Task: estimate the PBEsol result for the Fe_Co defect (site 1 of 4) in monoclinic Ba3SrCo4O12 (Pm) (12.5% Fe doping).
Answer: cell parameter a 4.736 Å, unit-cell edge length b 5.554 Å, cell length c 9.564 Å, average distance from the dopant site to its 6 nearest neighbors 1.853 Å and atomic volume change ΔΩ/Ω0 0.179 %

Q: What does MACE-MPA-0 (machine-learned potential) give for hexagonal Zr12Co2AlInSb2 (P-6)?
A: The GH is 47.28 GPa, the polycrystalline Young's modulus (Hill) is 123.7 GPa, the largest normal-mode wavenumber at the simulation cell's Brillouin-zone center is 253.0 cm⁻¹ and the Zr6CoAlSb–Zr6CoInSb mixing energy (P-62m endmembers as reference) is 0.185 meV per atom.

Task: estimate the r²SCAN result for the (11-20) facet of hexagonal TaMoC2 (P-6m2) (t_film = 7.4 Å).
Answer: work function φ 4.19 eV

Task: estimate the PBE result for the Al_Si defect in trigonal TaGeSi (P3_212) (16.7% Al doping).
Answer: N(E) within ~0.4 eV of EF 0.295 states/eV per atom

Q: What does PET-OMat-S (machine-learned potential) give for rhombohedral Mg2CdZn2S5 (R3m)?
A: The E_f is -1.01 eV/atom.

Task: estimate the PBE result for Ti5NiBSi2 (Amm2).
Answer: N(E) within ~0.4 eV of EF 0.918 states/eV per atom

Q: What does PBE give for the (001) facet of tetragonal SnF2 (P4_12_12) (t_film = 8.5 Å)?
A: The surface energy σ is 0.04 J/m².

Q: What does r²SCAN give for the Li_La defect in fcc La (sublattice concentration 1/27) (remark: doubtful: the cells may differ in a second way, such as a distortion that only some of them made, so their differences needn't come from the stated change)?
A: The cell parameter a is 5.258 Å, the average distance from the dopant site to its 12 nearest neighbors is 3.762 Å and the atomic volume change ΔΩ/Ω0 is -0.961 %.

Q: What does PBE+D4 give for Bi substituting for Mg (site 1 of 2) in Mg3Zn2O5 (I4/mmm) (1 in 15) (remark: doubtful: it includes the strain energy of another functional's geometry)?
A: The ΔE_sub is 6.80 eV.

Task: estimate the r²SCAN result for the S_Cl defect in a sheet of ZrCl (25% S doping) (remark: doubtful).
Answer: N(E) within ~0.4 eV of EF 0.305 states/eV per atom

Q: What does PBE give for the (010) facet of orthorhombic ZrTiO4 (P2_12_12) (t_film = 12.8 Å)?
A: The surface energy σ is 1.04 J/m².

Task: estimate the HSE06 result for HfPtS4 (P2/m).
Answer: computed VBM–CBM gap 1.32 eV

Task: estimate the PET-OMAD-S (machine-learned potential) result for the (110) facet of cubic Sc2PtZn (Fm-3m) (t_film = 9.3 Å).
Answer: surface energy σ 1.24 J/m²

Q: What does LDA give for the Se_P defect in tetragonal BaMn2P2 (I4/mmm) (sublattice concentration 1/10) (remark: doubtful: it includes the strain energy of another functional's geometry)?
A: The ΔE_sub is 0.30 eV.

Q: What does MS2 give for an ultrathin sheet of rhombohedral BiSbSe3 (R3m) (3-layer slab) (remark: doubtful)?
A: The CBM depth below vacuum is 4.94 eV.

Q: What does PBEsol give for CsCl-type LiHg (Pm-3m)?
A: The N(E) within ~0.2 eV of EF is 0.295 states/eV per atom and the average electron speed at the Fermi level is 12.22 10⁵ m/s.

Task: estimate the LDA result for the V_W^{0} defect in trigonal TaWS4 (P-3m1) (vs. pure elements, 36 atoms/cell) (remark: doubtful: it includes the strain energy of another functional's geometry).
Answer: formation enthalpy 5.93 eV

Q: What does PBEsol give for sudburyite (PdSb) (P6_3/mmc)?
A: The cell parameter a is 4.086 Å and the cell length c is 5.580 Å.
In experiments on it, a = 4.076, c = 5.594 Å (hP4, X-ray diffraction).

Task: estimate the r²SCAN result for a (10-10) film of ZnO (about 14 Å thick, with Mg for the outermost Zn).
Answer: VBM depth below vacuum 5.30 eV

Q: What does MACE-MPA-0+D3(BJ) (machine-learned potential) give for rhombohedral AlIn2GaO6 (R3)?
A: The elastic constant C44 is 77.77 GPa, the largest normal-mode wavenumber at the simulation cell's Brillouin-zone center is 648.6 cm⁻¹, the In3GaO6–Al3GaO6 mixing energy (R3 endmembers as reference) is 23.11 meV per atom, the νH is 0.291, the polycrystalline P-wave velocity is 6.638 km s⁻¹ and the polycrystalline transverse sound velocity is 3.603 km s⁻¹.

Q: What does r²SCAN give for the (100) facet of orthorhombic HfZrN (Cmmm) (t_film = 3.7 Å)?
A: The N(E) within ~0.2 eV of EF is 0.771 states/eV per atom.

Q: What does Stillinger-Weber (force field) give for trigonal CdZn2Te2Se (P3m1)?
A: The bulk modulus K is 55 GPa.

Q: What does SevenNet-0 (machine-learned potential) give for the V_O^{0} defect in B4 MgO (36-atom simulation cell, Mg-rich chemical potentials)?
A: The formation enthalpy is 0.91 eV.

Q: What does LDA give for Na2SeO4 (Fddd)?
A: The ρ is 3.414 g/cc, the average nearest-neighbour interatomic distance is 1.831 Å, the cell parameter a is 5.988 Å, the unit-cell edge length b is 9.909 Å, the cell length c is 12.39 Å and the average distance d_avg from Se to the 4 nearest atoms is 1.651 Å.
When it is measured, the density is 3.2 g/cm³ and a = 6.099, b = 10.163, c = 12.59 Å (diffraction, on the paper's own axes).